DFT results

According to HSE06, InYZn (space group P-62m) has a near-Fermi-level density of states (DOS, window half-width ≈ 0.2 eV) of 0.254 states/eV per atom.

According to v2-sregTM, KSmSe2 (space group R-3m) has a near-Fermi-level density of states (DOS, window half-width ≈ 0.2 eV) of 1.058 states/eV per atom, a mean magnitude of the group velocity on the Fermi surface of 0.638 10⁵ m/s, a spin polarisation near the Fermi level of 99.98 % and a maximum local spin moment of 5.072 μB.

At the OFR2 level, NbMoTi6 (space group P4/mmm) shows a near-Fermi-level density of states (DOS, window half-width ≈ 0.2 eV) of 1.491 states/eV per atom.

According to OFR2, Sr2In6Pb (space group P-3m1) has a near-Fermi-level density of states (DOS, window half-width ≈ 0.2 eV) of 0.464 states/eV per atom.

In experiments on unstrained Ti3Cu4 (I4/mmm), the ordered moment is 0.17 μB (single crystal, for Ti, 5 K, single-crystal neutron diffraction). According to OFR2, Ti3Cu4 (space group I4/mmm) (-2.4% equibiaxial strain in (001)) has a near-Fermi-level density of states (DOS, window half-width ≈ 0.2 eV) of 0.446 states/eV per atom, a spin polarisation near the Fermi level of 0.58 % and a maximum local spin moment of 0.383 μB.

At the mBEEF level, Hf3Zr3AgSb2 (space group P-62m) shows a near-Fermi-level density of states (DOS, window half-width ≈ 0.2 eV) of 0.665 states/eV per atom.

At the r²SCAN+SOC level, Y4SnSbS2 (space group P2/m) (-0.8% biaxial strain in the (010) plane) shows a near-Fermi-level density of states (DOS, window half-width ≈ 0.2 eV) of 0.284 states/eV per atom.

According to r²SCAN+D3(BJ), PdCu2Zn2 (space group R-3m) has a near-Fermi-level density of states (DOS, window half-width ≈ 0.2 eV) of 0.221 states/eV per atom.

According to WC, Ti5Ge2Si3 (space group P2/m) (pressurized to 4.5 GPa) (remark: doubtful) has a near-Fermi-level density of states (DOS, window half-width ≈ 0.2 eV) of 0.545 states/eV per atom.

At the WC level, WIr4Ag3 (space group I4/mmm) shows a near-Fermi-level density of states (DOS, window half-width ≈ 0.2 eV) of 0.959 states/eV per atom.

According to PBEsol+SOC, TiNi6Al (space group Pmm2) has a near-Fermi-level density of states (DOS, window half-width ≈ 0.2 eV) of 0.805 states/eV per atom.

At the BEEF-vdW level, FeCo2Ga (space group Fm-3m) (pressurized to 1.5 GPa) shows a near-Fermi-level density of states (DOS, window half-width ≈ 0.2 eV) of 0.278 states/eV per atom, a mean magnitude of the group velocity on the Fermi surface of 6.101 10⁵ m/s, a spin polarisation near the Fermi level of 53.27 % and a maximum local spin moment of 2.770 μB.

According to r²SCAN+SOC, Rh2Pd2SbAs (space group P4mm) (-2% uniaxial strain along [110]) has a near-Fermi-level density of states (DOS, window half-width ≈ 0.2 eV) of 0.148 states/eV per atom.

According to PBEsol, TaMnNi5Rh (space group Pmmm) ([010] axis strained by +1.6%, remaining dimensions unchanged) has a near-Fermi-level density of states (DOS, window half-width ≈ 0.2 eV) of 0.774 states/eV per atom, a spin polarisation near the Fermi level of 6.54 %, a maximum local spin moment of 3.342 μB, a strain energy per atom of 3.467 meV atom⁻¹ and an axial stress under uniaxial loading (tensile positive) of 5.807 GPa.

According to PBEsol+SOC, MoFe3 (space group P63/mmc) has a near-Fermi-level density of states (DOS, window half-width ≈ 0.2 eV) of 1.215 states/eV per atom, a maximum local spin moment of 0.404 μB and a magnitude of the largest atomic orbital magnetic moment of 0.023 μB.

At the HSE06 level, WMo2SiN2 (space group P4mm) shows a near-Fermi-level density of states (DOS, window half-width ≈ 0.2 eV) of 0.293 states/eV per atom.

According to SOGGA11, GeSnC (space group Ima2) has a near-Fermi-level density of states (DOS, window half-width ≈ 0.2 eV) of 0.372 states/eV per atom.

According to PBEsol, Al4Ni3Ag (space group P-4m2) (+1.6% [001] uniaxial strain) has a near-Fermi-level density of states (DOS, window half-width ≈ 0.2 eV) of 0.328 states/eV per atom, a strain energy per atom of 1.624 meV atom⁻¹ and an axial stress under uniaxial loading (tensile positive) of 2.529 GPa.

At the PBEsol level, WRhNi2 (space group I4/mmm) shows a near-Fermi-level density of states (DOS, window half-width ≈ 0.2 eV) of 0.705 states/eV per atom and a mean magnitude of the group velocity on the Fermi surface of 3.266 10⁵ m/s.

According to r2SCAN, SrPtTl6 (space group P4/mmm) has a near-Fermi-level density of states (DOS, window half-width ≈ 0.2 eV) of 0.341 states/eV per atom.

According to r2SCAN, cubic LaNiO3 has a near-Fermi-level density of states (DOS, window half-width ≈ 0.2 eV) of 0.231 states/eV per atom and an energy difference ΔE with respect to the R-3c phase of 12.60 meV atom⁻¹.

At the HSE12+SOC level, W3Mo3Ni2 (space group P4mm) (strained +1.5% in shear between [001] and [110]) shows a near-Fermi-level density of states (DOS, window half-width ≈ 0.2 eV) of 0.547 states/eV per atom.

At the TASK level, IrCuO3 (space group C2/m) (remark: doubtful: the average over energy may be far from the value at the Fermi level itself, and can even change the other way) shows a near-Fermi-level density of states (DOS, window half-width ≈ 0.2 eV) of 0.681 states/eV per atom.

At the r²SCAN-L level, Lu2CS (space group R-3m) shows a near-Fermi-level density of states (DOS, window half-width ≈ 0.2 eV) of 0.035 states/eV per atom.